DFT results

HfZrTi2O8 in Cm was studied in r2SCAN+D3(BJ)-ATM, where its volume equals 13.2 Å3/atom.
lithium zinc phosphide (LiZnP) in F-43m (+1.5% uniaxial strain along [110]) was studied in DFT (PBEsol), where its hole eff. mass (directional harmonic avg.) equals 0.220 m0, its strain energy equals 1.316 meV/atom and its stress along the uniaxial loading direction (positive for tension) equals 1.934 GPa.
Within optB86b-vdW, AlB2P3 in Cmcm is found to have a calculated minimum direct band gap of 0.802 eV.
Within r2SCAN meta-GGA, Ga2AlSbAs2 in P3m1 is found to have a wavenumber of the lowest-lying optical phonon at the Brillouin zone centre (negative if imaginary) of 49.89 1/cm.
CdZnCl4 in I-4 (-0.5% biaxial strain in the (100) plane) was studied in HSE06@PBE, where its calculated electronic band gap equals 5.01 eV.
CsMgF3 in Pm-3m was studied in DFT (PBE), where its average electron effective mass equals 0.44 m0.
Within PET-OMAD-S (machine-learned potential), Sn5C4Ge in R3m (remark: doubtful: it relaxed to a cell whose proportions differ from the given one's by over 8%) is found to have an isotropic shear modulus μ (Hill approximation) of 42.21 GPa, a Hill Young's modulus E_H of 111.3 GPa, a single-crystal elastic constant C11 of 164.5 GPa, a single-crystal elastic constant C12 of 65.27 GPa, a single-crystal elastic constant C13 of 73.41 GPa and a single-crystal elastic constant C33 of 168.2 GPa.
zircon-type ZrSiO4 (+1% biaxial strain in the (100) plane) was studied in r2SCAN meta-GGA, where its volume equals 11.1 Å3/atom. Experimentally, unstrained ZrSiO4 (I41/amd) has a volume of 10.94 Å³/atom (diffraction).